According to DFT-r2SCAN, cubic HfZr₃BN₃ (Pm3̄m) has a volume of 12.5 Å^3/atom.
At the the study of doping limits (r2SCAN, against HSE06's band edges) level, trigonal Ba₅Nb₄O₁₅ (P3̄m1) shows an n-type doping limit below the conduction band minimum of -0.06 eV, a VBM-referenced Fermi energy at the hole-doping limit of 1.41 eV and a doping limit (lesser of n-type and p-type) of -0.06 eV.
According to DFT-r2SCAN, orthorhombic Al₄SnO₇ (Pmn2₁) has a net magnetic moment μ of 0.00 μB/atom.
According to DFT-HSE06, Cu2InBS4 (I-4) has a calculated E_g^dir of 2.50 eV, a density ρ of 4.47 g/cm3 and an energy relative to the most stable decomposition products of 23 meV/atom.
According to r2SCAN+rVV10, CaCu4Zn8 (I4/mmm) has a volume of 14.2 Å^3/atom.
According to r2SCAN+rVV10, hexagonal GdSiB (P6̄m2) has an equilibrium crystal shape (ECS) elongation of 1, an equilibrium crystal shape (ECS) flatness of 1.005, a Wulff-averaged surface energy of 1.77 J m-2, an E_form (5 nm NP) of -0.496 eV atom⁻¹ and a degree of sphericity of the equilibrium crystal habit of 0.94.
At the rev-vdW-DF2 level, orthorhombic TiSn₃O₈ (Immm) shows a volume of 11.9 Å^3/atom.
According to the study of adsorption in HSE06+D4 (starting from r2SCAN's structures), a (001)-oriented surface of monoclinic La₂Pd₄Cu₃ (C2/m) has an adsorption energy ΔE_H calculated with HSE06+D4 of -0.80 eV, a ΔE_ads(CO) at the HSE06-D4 level of -1.272 eV and a ΔΔE_ads(H − CO) with the D4-corrected HSE06 hybrid functional of 0.47 eV.
At the HSE06 with spin-orbit coupling where it matters, at 300 K level, CdTi(BO3)2 (R-3) shows a conduction-band DOS effective mass from HSE06 of 5.77 m_0.
According to DFT-r2SCAN, C15 yttrium dialuminide has a volume of 20.2 Å^3/atom.
According to r2SCAN0, rhombohedral SrZr(BO₃)₂ (R3̄) has a calculated band gap of 7.75 eV.
At the DD-r2SCANH with spin-orbit coupling level, triclinic BiZrO₄ (P1̄) shows a calculated band gap of 2.97 eV.
According to DFT-r2SCAN, a (221)-oriented surface of cubic Ru₂MoAl (Fm3̄m) has a surface formation energy of 2.44 J m-2.
At the r2SCAN+rVV10 level, wurtzite-stannite copper zinc silicon sulfide (anion: S) shows a hydrolysis energy (forming H₂S) of -1.19 eV per H₂O.
At the DFT-r2SCAN level, the V_N[0] defect in rhombohedral YHfN₂ (R3̄m) shows a vacancy-induced change in total magnetic moment of 0.00 Bohr magnetons.
According to RPBE, a (221)-oriented surface of orthorhombic Fe₅Ni₃ (Cmmm) has a work function of 4.56 eV.
According to DFT-r2SCAN, a (110)-oriented surface of L12 Pd₃Au has a surface formation energy of 1.64 J m-2.
At the DFT-r2SCAN level, Cs8Cd7In8MoF48 (Cm) shows a K_0 of 33 GPa.
At the DFT-r2SCAN level, the (102) surface of Cu4FeS4 (I-42m) (slab: large) shows an E_ads(O) from r2SCAN of 0.822 eV.
At the DFT-HSE06 level, monoclinic ZnBeSi₂N₄ (Pc) shows a calculated E_g^dir of 5.98 eV.
At the DFT-HSE06 level, monoclinic manganese tetraphosphide (Cc) shows a calculated band gap of 1.72 eV. Experiment gives MnP4 (monoclinic 8-layer (8L), C2/c) a band gap of 0.28 eV (single crystal, thermal gap, twice the resistivity activation energy, resistivity vs temperature).
According to HSEsol, CuAu-I Ga₀.₅Al₀.₅As has a calculated E_g^dir of 1.93 eV, a calculated electronic band gap E_g with SOC included of 1.72 eV, a density ρ of 4.57 g/cm3 and an energy relative to the most stable decomposition products of 4 meV/atom.
According to DFT-r2SCAN, tetragonal NdBi₂O₄Cl (P4/mmm) has a volume of 17.5 Å^3/atom. Experimentally, it has a volume of 17.16 Å³/atom (diffraction).
At the DFT-HSE06 level, rhombohedral ZnAlBiTe (R3m) shows a calculated E_g^dir of 1.03 eV and a calculated electronic band gap E_g with SOC included of 0.45 eV.
According to DFT-r2SCAN, monoclinic Zn₃TeS₂ (Cc) has a calculated band gap of 2.04 eV.
According to r2SCAN+rVV10, orthorhombic indium monosulfide has a density ρ of 5.11 g/cm3, an energy relative to the most stable decomposition products of -35 meV/atom and a cohesive energy E_c of 3.55 eV atom⁻¹. As measured, it has a density of 5.18 g/cm³.
At the DFT-r2SCAN level, Y8P3S4 (C2/m) shows a net magnetic moment μ of 0.00 μB/atom.
According to the study of a defect (r2SCAN, against HSE06's band edges, with one trapped carrier's self-interaction removed), the Bi_Hf defect in trigonal Hf₂(CN₂)N₂ (P3̄m1) has a ΔH_f of the defect at E_F = E_VBM + E_g/2 in its most favorable growth limit of 2.54 eV.
At the DFT-HSE06 level, CdZn3O4 (I-42m) shows a formation energy from the elements of -1.39 eV atom⁻¹.
At the DFT-HSE06 level, monoclinic ordered Hf₀.₅Zr₀.₅O₂ (P2₁/c) shows a calculated E_g^dir of 5.41 eV.
At the an optimally tuned hybrid (PBE-based, with a spin-orbit correction) level, orthorhombic PbHfS₃ (Pnma) shows a calculated E_g^dir − E_g (optimally tuned hybrid) of 0.21 eV.
According to r2SCAN+rVV10, ZnHfN2 (Pna21) has an energy of the next band above the CBM at the same k-point, relative to the CBM of 0.54 eV, a smallest separation ΔE_min to the next band for near-edge hole states of 0.00 eV, a minimum eigenvalue of the hole effective-mass tensor of 0.82 m_0, a largest principal effective mass of holes of 14.8 m_0, an abs(E_v↑ − E_v↓) of 0.00 eV and a VB1–VB2 splitting at the VBM of 0.07 eV.